compound & space group & theory & result & experiment \\
\hline
Mg3Cr2Si3O12 & Ia-3d & HSE06 & theoretical minimum direct energy gap 5.60 eV & - \\
Sr2TeF2 & I4/mmm & HSE06 & theoretical minimum direct energy gap 3.47 eV; theoretical band gap in the presence of spin-orbit coupling 3.07 eV; mass density 4.94 g/cc; E_compound − E_competing phases 27 meV atom⁻¹ & - \\
Mg2Al2Se4S & P-3m1 & HSE06 & theoretical minimum direct energy gap 2.35 eV & - \\
monoclinic LiYO2 & P21/c & HSE06 & theoretical minimum direct energy gap 5.81 eV & - \\
Al2SiTe & I-42d & HSEsol & theoretical minimum direct energy gap 1.48 eV; mass density 3.36 g/cc; E_compound − E_competing phases 41 meV atom⁻¹ & - \\
PbHfO3 & R-3 & HSE06+D3 & theoretical minimum direct energy gap 4.72 eV; mass density 8.92 g/cc; E_compound − E_competing phases 78 meV atom⁻¹ & PbHfO3 (perovskite, Pbam): band gap 3.4 eV (optical measurement) \\
CdAlBiTe & Pmn21 & HSE06 & theoretical minimum direct energy gap 0.71 eV & - \\
NbSe2I2 & C2/m & HSE06 & theoretical minimum direct energy gap 1.88 eV & - \\
CuGa3As2Se2 & P-4m2 & HSE06 & theoretical minimum direct energy gap 0.94 eV; mass density 5.34 g/cc; E_compound − E_competing phases 10 meV atom⁻¹ & - \\
BiClF2 & Cmcm & HSE06 & theoretical minimum direct energy gap 4.63 eV & - \\
HfSnO4 & P2/c & PBE0 & theoretical minimum direct energy gap 6.05 eV; mass density 8.29 g/cc; E_compound − E_competing phases 28 meV atom⁻¹ & - \\
BeB2C2 & Pmmn & HSE06 & theoretical minimum direct energy gap 1.65 eV & - \\
Cs2GeCl6 & Fm-3m & HSE06 & theoretical minimum direct energy gap 3.30 eV & - \\
Y6TeO12 & R-3 & HSE06 & theoretical minimum direct energy gap 4.97 eV & - \\
cubic double perovskite Sr2AlNbO6 & - & r²SCANh & theoretical minimum direct energy gap 4.37 eV; mass density 5.54 g/cc; E_compound − E_competing phases -49 meV atom⁻¹ & - \\
tetragonal TlInSe2 & I4/mcm & HSE06 & theoretical minimum direct energy gap 1.21 eV; theoretical band gap in the presence of spin-orbit coupling 1.00 eV & smallest direct gap 1.36 eV (TlSe type, single crystal, forbidden direct transition, extrapolated to zero pressure, optical absorption), band gap 1.21 eV (single crystal, indirect) \\
ZnAlSbTe & R3m & HSE06 & theoretical minimum direct energy gap 2.05 eV; theoretical band gap in the presence of spin-orbit coupling 1.81 eV & - \\
ZnSe2 & P-421m & r²SCAN & theoretical minimum direct energy gap 1.84 eV & - \\
Sr2MnHfO6 & I4/m & HSE06 & theoretical minimum direct energy gap 3.50 eV; theoretical band gap in the presence of spin-orbit coupling 3.49 eV & - \\
Sr2SnO4 & P42/ncm & HSE06 & theoretical minimum direct energy gap 4.57 eV; theoretical band gap in the presence of spin-orbit coupling 4.57 eV & Sr2SnO4 (Cmce): optical gap 4.6 eV (roughly, at an unstated temperature, by optical absorption) \\
BaCa2(AsO4)2 & R-3m & HSE06 & theoretical minimum direct energy gap 5.93 eV; mass density 4.67 g/cc; E_compound − E_competing phases 69 meV atom⁻¹ & - \\
Sr(SCN)2 & C2/c & GGA-PBEsol & theoretical minimum direct energy gap 3.75 eV; theoretical band gap in the presence of spin-orbit coupling 3.69 eV & - \\
Sr3Si2As4 & C2/c & HSE06 & theoretical minimum direct energy gap 1.54 eV; theoretical band gap in the presence of spin-orbit coupling 1.51 eV & - \\
TeBrO3F5 & P21/c & HSE06 & theoretical minimum direct energy gap 4.33 eV & - \\
AgMgGaTe3 & Cm & HSE06 & theoretical minimum direct energy gap 1.04 eV; theoretical band gap in the presence of spin-orbit coupling 0.93 eV; mass density 5.06 g/cc; E_compound − E_competing phases 27 meV atom⁻¹ & - \\
V2Mo2O11 & R-3m & HSE06 & theoretical minimum direct energy gap 1.76 eV & - \\
Ag2HgGeSe4 & I-42m & HSE06 & theoretical minimum direct energy gap 0.49 eV; theoretical band gap in the presence of spin-orbit coupling 0.40 eV & - \\
orthorhombic LaInO3 & Pnma & HSE06 & theoretical minimum direct energy gap 4.39 eV; theoretical band gap in the presence of spin-orbit coupling 4.38 eV & - \\
Sr6GaN5 & P63/mcm & HSE06 & theoretical minimum direct energy gap 1.17 eV & - \\
Si2ON2 & Cmc21 & HSE06 & theoretical minimum direct energy gap 6.57 eV & - \\
Ba4Nb2WO12 & R3m & r²SCANh & theoretical minimum direct energy gap 4.06 eV; theoretical band gap in the presence of spin-orbit coupling 4.01 eV; mass density 6.83 g/cc; E_compound − E_competing phases -1 meV atom⁻¹ & - \\
Sr2GdMoO6 & P21/c & r²SCAN+U & theoretical minimum direct energy gap 1.29 eV; theoretical band gap in the presence of spin-orbit coupling 1.20 eV & - \\